formula	space group	system	functional	result	experiment
trigonal Te	P3121	-	PET-MAD-S 1.6 (machine-learned potential)	Hill-averaged shear modulus G$_H$ 8.05 GPa; Young's modulus (Voigt–Reuss–Hill average) 20.96 GPa; stiffness matrix element C11 22.50 GPa; stiffness matrix element C12 8.95 GPa; stiffness matrix element C13 17.64 GPa; stiffness matrix element C33 45.06 GPa	shear modulus = 16 GPa (trigonal), Young's modulus = 41.3 GPa (298 K, crystallographic direction not reported), C11 = 32.57 GPa (single crystal), C12 = 9 GPa (single crystal, 293 K, ultrasonic), C13 = 24.9 GPa (trigonal, single crystal, 298 K), C33 = 71.7 GPa (trigonal, single crystal, 298 K)
orthorhombic Ta$_3$NaO$_8$	Pmmn, no. 59	-	SevenNet-0+D3(BJ) (machine-learned potential)	Hill-averaged shear modulus G$_H$ 25.48 GPa; Young's modulus (Voigt–Reuss–Hill average) 67.61 GPa	-
rhombohedral Hg$_4$Mg$_3$S$_2$Se$_5$	R3m, no. 160	-	PET-OMAD-S (machine-learned potential)	Hill-averaged shear modulus G$_H$ 13.20 GPa; Young's modulus (Voigt–Reuss–Hill average) 36.40 GPa; stiffness matrix element C11 72.31 GPa; stiffness matrix element C12 41.03 GPa; stiffness matrix element C13 36.51 GPa; stiffness matrix element C33 78.81 GPa	-
tetragonal PbMn$_6$GeC$_2$	P4/mmm, no. 123	-	MACE-MPA-0 (machine-learned potential)	Hill-averaged shear modulus G$_H$ 65.25 GPa; Young's modulus (Voigt–Reuss–Hill average) 165.2 GPa; stiffness matrix element C11 223.8 GPa; stiffness matrix element C12 64.84 GPa; stiffness matrix element C13 64.49 GPa; stiffness matrix element C33 223.8 GPa	-
rhombohedral CoFeO$_3$	R$\bar{3}$, no. 148	-	PET-OMat-S (machine-learned potential)	Hill-averaged shear modulus G$_H$ 99.38 GPa; Young's modulus (Voigt–Reuss–Hill average) 254.0 GPa; stiffness matrix element C11 326.7 GPa; stiffness matrix element C12 136.5 GPa; stiffness matrix element C13 126.5 GPa; stiffness matrix element C33 289.1 GPa	-
rhombohedral Co$_3$TaLi$_4$O$_8$	R$\bar{3}$m, no. 166	-	MACE-MPA-0 (machine-learned potential)	Hill-averaged shear modulus G$_H$ 50.57 GPa; Young's modulus (Voigt–Reuss–Hill average) 132.6 GPa; stiffness matrix element C11 210.7 GPa; stiffness matrix element C12 97.88 GPa; stiffness matrix element C13 56.31 GPa; stiffness matrix element C33 211.4 GPa	-
SnTe	R-3m	on the lattice of GeTe	LDA	Hill-averaged shear modulus G$_H$ 32.64 GPa; Young's modulus (Voigt–Reuss–Hill average) 88.13 GPa; Poisson's ratio (Voigt–Reuss–Hill average) 0.350; longitudinal wave velocity of the polycrystalline aggregate 4.209 km/s; transverse sound velocity v$_t$ of the polycrystalline aggregate 2.022 km/s; θ$_D$ from elastic constants 229.6 K	unstrained SnTe (Fm-3m): shear modulus = 20.8 GPa (isotropic average of measured elastic constants), Young's modulus = 51.2 GPa (ultrasonic pulse echo), Poisson's ratio = 0.267 (isotropic average of measured elastic constants), longitudinal speed of sound = 3250 m/s (ultrasonic pulse echo), transverse speed of sound = 1750 m/s (ultrasonic pulse echo); unstrained SnTe (NaCl structure, Fm-3m): Debye temperature = 170.5 K (from elastic constants, from room-temperature elastic constants)
tetragonal Zn$_4$BeTe$_5$	I$\bar{4}$m2, no. 119	-	PET-OMAD-S (machine-learned potential)	Hill-averaged shear modulus G$_H$ 25.08 GPa; Young's modulus (Voigt–Reuss–Hill average) 64.53 GPa; stiffness matrix element C11 88.56 GPa; stiffness matrix element C12 21.21 GPa; stiffness matrix element C13 40.09 GPa; stiffness matrix element C33 72.87 GPa	-